Task: estimate the PBE0+D3(BJ)-ATM result for Ba3SnTi2O9 in P4/mmm (+0.5% biaxial strain in the (100) plane).
Answer: calculated band gap 3.91 eV

Task: estimate the DFT (r2SCAN) result for Sc$_3$BSn in Pm$\bar{3}$m, no. 221 (+2% uniaxial strain along [111]) (remark: without LO-TO splitting).
Answer: top optical phonon 476 cm-1

Q: What does DFT (PBEsol) give for CuAu-ordered InGaSb2 in P-4m2 (remark: doubtful)?
A: The elastic constant C44 is 30.99 GPa, the Poisson's ratio (Hill average) is 0.292, the Vickers hardness (empirical estimate) is 3.406 GPa, the longitudinal speed of sound in a polycrystal is 3.689 km/s, the transverse speed of sound in a polycrystal is 2.000 km/s and the elastic Debye temperature is 210.3 K.

Q: What does DFT (PBE) give for Ti$_2$PdZn in P4/mmm, no. 123 (+2% biaxial strain in the (001) plane)?
A: The calculated band gap is 0.00 eV.

Task: estimate the DFT (LDA) result for Pb3ZrTi2O9 in Pmm2 (-0.75% uniaxial strain along [100]).
Answer: energy relative to the unstrained cell 0.359 meV/atom and uniaxial stress, positive in tension -1.187 GPa

Task: estimate the SevenNet-l3i5 (machine-learned potential) result for NiPtAl3 in P3m1.
Answer: volume 15.0 Å³/atom

Q: What does DFT (PBE) give for zinc-blende CdTe in F-43m (-1% biaxial strain in the (111) plane)?
A: The volume is 35.8 Å³/atom.
Measurements on unstrained CdTe (F-43m) find a volume of 34.01 Å³/atom (diffraction).

Q: What does PBE+D3(BJ) give for Bi$_2$SeTe$_2$ in R3m, no. 160?
A: The density is 7.895 g/cm³, the mean distance to the nearest neighbour is 3.023 Å, the lattice constant a is 4.309 Å, the lattice constant c is 29.52 Å and the mean distance from the Bi site to its 6 nearest neighbours is 3.106 Å.
Experiment gives Bi2SeTe2 (kawazulite, R-3m) a density of 7.5 g/cm³.

Q: What does PBE0@PBE give for Al$_5$BN$_6$ in P3m1, no. 156 (at 10 GPa)?
A: The calculated band gap is 6.68 eV.

Q: What does SevenNet-l3i5 (machine-learned potential) give for CdIn$_2$Se$_2$Te$_2$ in C2, no. 5 (-3% uniaxial strain along [100])?
A: The volume is 33.5 Å³/atom.

Task: estimate the DFT (PBEsol) result for La3Ti2AlO9 in P4/mmm (+1% biaxial strain in the (100) plane).
Answer: density of states within about 0.4 eV of the Fermi level 0.328 states/eV per atom, energy relative to the unstrained cell 2.857 meV/atom and mean in-plane stress, positive in tension 3.822 GPa

Task: estimate the PBE+D3 result for ordered Mg$_{0.5}$Zn$_{0.5}$Se in P6$_3$mc, no. 186 (+3.6% biaxial strain in the (0001) plane).
Answer: energy relative to the unstrained cell 18.55 meV/atom and mean in-plane stress, positive in tension 3.242 GPa

Task: estimate the DFT (r2SCAN) result for TmAs in Fm$\bar{3}$m, no. 225 (on the lattice of TmSb).
Answer: net moment 0.87 μB/atom

Q: What does r²SCAN+rVV10 give for SrBeTiPb$_2$ in P4/nmm, no. 129?
A: The density of states within about 0.2 eV of the Fermi level is 0.311 states/eV per atom, the spin polarisation near the Fermi level is 23.78 % and the largest spin moment on one atom is 1.381 μB.

Task: estimate the DFT (r2SCAN) result for Co4GeSi3 in R3.
Answer: volume 11.0 Å³/atom

Q: What does DFT (LDA) give for LaH$_2$F in P6/mmm, no. 191 (-0.8% uniaxial strain along [11-20])?
A: The volume is 16.6 Å³/atom.

Q: What does DFT (r2SCAN) give for HfPtSe$_4$ in C2/m, no. 12 (-1% biaxial strain in the (100) plane) (remark: doubtful: the gap is so narrow that the bands may be crossed or inverted)?
A: The calculated smallest direct gap is 0.632 eV.

Task: estimate the DFT (PBEsol) result for ScGaSi$_2$O$_7$ in C2, no. 5.
Answer: mean distance from the Ga site to its 6 nearest neighbours 2.004 Å

Task: estimate the DFT (PBE) result for ordered Ge$_{0.25}$Si$_{0.75}$ in P2$_1$/m, no. 11 (at 1.5 GPa).
Answer: volume 20.8 Å³/atom

Task: estimate the DFT (PBEsol) result for CuAl$_5$Se$_8$ in F$\bar{4}$3m, no. 216.
Answer: calculated smallest direct gap 0.765 eV

Task: estimate the DFT (PBEsol) result for ordered Sc$_{0.25}$Al$_{0.75}$N in P3m1, no. 156.
Answer: calculated band gap 2.98 eV

Task: estimate the DFT (PBEsol) result for fluorite ZrO$_2$.
Answer: shear modulus (Hill average) 110.2 GPa, Young's modulus (Hill average) 289.0 GPa, elastic constant C12 107.1 GPa, elastic constant C44 66.48 GPa and Poisson's ratio (Hill average) 0.311
Experimentally, ZrO2 (Fm-3m) has a Young's modulus of 210 GPa (cubic), a C12 of 110 GPa (cubic, single crystal), a C44 of 60 GPa (cubic, single crystal) and a Poisson's ratio of 0.31 (cubic, 298 K). Experimentally, ZrO2 (monoclinic, P21/c) has a shear modulus of 96.5 GPa.

Task: estimate the DFT (PBEsol) result for Be$_3$ZnO$_3$Se in Pm, no. 6 (-0.75% uniaxial strain along [100]).
Answer: volume 10.8 Å³/atom

Task: estimate the optB86b-vdW result for cubic lanthanum chromium oxide in Pm-3m, cubic (same cell size and shape as LaVO3).
Answer: net moment 0.60 μB/atom